| formula | space group | system | theory | remark | result | measured |
|---|---|---|---|---|---|---|
| TiCuAl6 | P4/mmm | - | M11-L | - | electronic DOS in a window of about ±0.4 eV centered on the Fermi energy 0.521 states/eV per atom | - |
| Cr₃Fe | R3̄m | - | DFT-PBEsol | - | cell volume per atom 11.0 Å3/atom | - |
| AgAlO₂ | - | film, in (100) orientation,, thickness ~11 Å, Au replacing the outermost Ag atoms | DFT (r2SCAN) | - | conduction band minimum below the vacuum level 4.21 eV | - |
| La₃Pt₄ | R3̄ | Pd at the Pt position (site 2 of 3), 1 out of 16 | MACE-MPA-0 (machine-learned potential) | - | substitution energy 0.40 eV | - |
| SrCaAg | C2/m | (001) surface, film thickness 21.7 Å | MS-PBEl | - | workfunction 2.69 eV | - |
| PoHgSe₂ | C2/m | - | PET-MAD-S 1.6+D3(BJ) (machine-learned potential) | - | compression modulus 30 GPa | - |
| Ba2CaReO6 | Fm-3m | La substituting for Ba, 1 in 8 | DFT (r2SCAN) | - | a-axis length 8.341 Å; average distance from the dopant site to its 12 nearest neighbors 2.865 Å; relative change in volume per atom -0.947 % | - |
| GdRu₂Si₂ | I4/mmm | Ga at the Si position, 10% Ga doping | LDA+U | - | electronic DOS in a window of about ±0.4 eV centered on the Fermi energy 0.537 states/eV per atom; spin polarization around the Fermi energy -1.32 %; total spin moment m_s of the cell 36.01 Bohr magnetons; maximum spin magnetic moment on a single atom 6.930 Bohr magnetons | - |
| NaHS | R3m | P at the S position, 1 out of 12 | DFT-PBEsol | - | substitution energy 2.79 eV | - |
| Ti₁₀PdPt | C2/m | - | EAM (force field) | - | cell volume per atom 17.4 Å3/atom | - |
| HfPdSi | P2₁/m | (010) surface, film thickness 5.8 Å | DFT-PBEsol | - | workfunction 4.43 eV | - |
| BeCu2SiS4 | I-42m | Cd substituting for Cu, 1 in 10 | hybrid DFT (HSE06) | - | calculated largest eigenvalue gap in the neighborhood of the Fermi level 2.534 eV; calculated electronic gap between occupied and empty levels 0.000 eV | - |
| Ca₂CdAsBi | Cmc2₁ | (010) surface, film thickness 8.1 Å | DFT (LDA) | - | surface energy 0.85 J m-2 | - |
| Bi₁₀Te₃ | R3̄m | neutral Bi on the Te site (6-fold site), supercell size: 52 atoms | DFT (r2SCAN) | - | electronic DOS in a window of about ±0.4 eV centered on the Fermi energy 0.163 states/eV per atom | - |
| NiAs-type MgTe | P6₃/mmc | Re at the Mg position, 1 out of 18 | hybrid DFT (HSE06) | doubtful | calculated largest eigenvalue gap in the neighborhood of the Fermi level 0.790 eV | undoped MgTe (F-43m): band gap 3.67 eV (2 K) |
| Nb6Se3S | Amm2 | - | MS-B86bl | doubtful: it includes the strain energy of another functional's geometry | enthalpy of mixing ΔH_mix from the I4/mmm end members Nb₃Se₂ and Nb₃S₂ -1.646 meV atom⁻¹ | - |
| Cu₂ZnSiSe₄ | P1 | - | hybrid DFT (HSE06) | - | D_calc 5.172 g cm⁻³; ⟨d_NN⟩ 2.342 Å; a-axis length 6.795 Å; unit cell dimension b 6.801 Å; lattice parameter c 7.889 Å; average distance d_avg from Se to the 4 nearest atoms 2.412 Å | Cu2ZnSiSe4 (orthorhombic wurtz-stannite, Pmn21): density 5.25 g/cm³ (calculated from X-ray cell) |
| Ga3N2P | I-4m2 | neutral P vacancy, 30-atom cell, from the pure elements | hybrid DFT (HSE06) | doubtful: it includes the strain energy of another functional's geometry | energy of formation 0.86 eV | - |
| ScHfCu | - | (100) film, about 8 Å thick, with Au for the outermost Cu | MGGAC | - | electronic DOS in a window of about ±0.2 eV centered on the Fermi energy 0.669 states/eV per atom; spin polarization around the Fermi energy 10.56 %; maximum spin magnetic moment on a single atom 0.350 Bohr magnetons | - |
| CaMg₂Y₃ | P4/mmm | - | r2SCAN+SOC | - | electronic DOS in a window of about ±0.2 eV centered on the Fermi energy 1.164 states/eV per atom | - |
| HfAs | Cmcm | (001) surface, film thickness 4.4 Å | optB86b-vdW | - | calculated band gap 0.00 eV | - |
| ScMo₂AlIn₃ | Fmm2 | - | DFT (r2SCAN) | - | ΔE_f -0.08 eV per atom | - |
| TiRh2Al3 | P4/mmm | (110) surface, 6.2 Å film | hybrid DFT (HSE06) | - | workfunction 4.40 eV | - |
| Cr3N | P312 | - | MS1 | - | electronic DOS in a window of about ±0.4 eV centered on the Fermi energy 0.937 states/eV per atom | - |